| crystal | space group | case | method | remark | result | measured |
|---|---|---|---|---|---|---|
| tetragonal Ra2Ta5O9 (001) | P4/mmm, no. 123 | - | r2SCAN | - | surface formation energy 1.05 J/m^2 | - |
| rhombohedral ordered Mg0.5Cd0.5O | R-3m, no. 166 | - | r2SCAN | - | calculated energy gap 2.06 eV | - |
| hexagonal Zr4GeC3 | P63/mmc, no. 194 | - | r2SCAN | - | volume per atom 14.8 Å^3/atom | - |
| monoclinic Sr8V6O19 | C2, no. 5 | - | r2SCAN+U | - | ΔH_f -2.94 eV per atom | - |
| hexagonal AuScS2 | P63/mmc, no. 194 | - | r2SCAN+rVV10 | - | shear modulus 18 GPa; modulus of elasticity in tension 50 GPa | - |
| Cu3Ag | P4/nmm | - | r2SCAN | - | v_F (rms) 11.39 10⁵ m/s; a-axis plasma frequency 8.73 eV; b-axis plasma energy ħω_p 8.73 eV; c-axis plasma frequency 8.38 eV | - |
| tetragonal zircon BiVO4 | I41/amd | element: Bi | r2SCAN, harmonic | - | RMS displacement of Bi along one axis at 298 K (r2SCAN) 0.101 Å | - |
| monoclinic HgCd2Te3 | Cc, no. 9 | - | B3LYP | - | magnetization M 0.00 μ_B/atom | - |
| tetragonal MgHf4N5 | I4/m, no. 87 | - | r2SCAN | - | reflectance difference between polarizations at 633 nm 18 points | - |
| orthorhombic Si2Se | Cmcm, no. 63 | - | HSE06 | - | n-type Fermi surface complexity factor N_v*K* from HSE06 4.6; effective mass m* of electrons along the axis of smallest mass from the HSE06 hybrid functional 0.14 m₀; HSE06 electron effective mass along the heaviest direction 47.2 m₀; min[E_CB2(k) − E_CB1(k)] for k near the CBM (HSE06) 0.66 eV; assured electron complexity factor (HSE06) 4.6; assured electron density-of-states effective mass (HSE06) 0.88 m₀ | - |
| PbGe3Se4 | Pm | - | perturbation theory (r2SCAN) | - | high-frequency dielectric constant used as input to AMSET 13.6 | - |
| hexagonal Hf2CAs | P63/mmc, no. 194 | - | r2SCAN | - | ΔH_f -1.10 eV per atom | - |
| beta-CdC2O4 | - | - | r2SCAN | - | ΔH_f -1.28 eV per atom | - |
| rhombohedral CaVO2 | R-3m, no. 166 | temperature: 300 | Boltzmann equation in the hybrid HSE06 | without scattering by spins | HSE06-BTE ⟨κ_l⟩ at 300 K 27.79 W/m·K; κ_L along the lowest-κ direction at 300 K (HSE06, BTE) 23.81 W/m·K; κ_L,max/κ_L,min at 300 K (HSE06, BTE) 1.25 | - |
| cubic BN | F-43m, no. 216 | - | r2SCAN | - | ε_∞ 4.46; lowest optical phonon frequency ω_opt(Γ) 1041 cm-1; maximum zone-center phonon frequency with LO-TO splitting 1299 cm-1 | electronic permittivity = 4.5 |
| hexagonal KBaSb | P-62m, no. 189 | - | r2SCAN+rVV10 | - | B_0 25 GPa | - |